Computed values

formula  symmetry  functional  volume per atom [Å3/atom]  experiment
SnO2  Pnma  DFT-HSE06  11.6  SnO2 (P42/mnm): volume = 11.92 Å³/atom (diffraction)